First-principles data

DSH run on monoclinic C4H8N2O3 (P2_1), pressure: 1 GPa finished: calculated band gap = 8.52 eV; vs measured: C4H8N2O3 (P21) at ambient pressure: optical gap 4.95 eV (powder, 300 K, optical absorption onset)
r²SCAN run on trigonal Nb2Ru3Mo4 (P-3m1) finished: volume = 15.5 Å³ per atom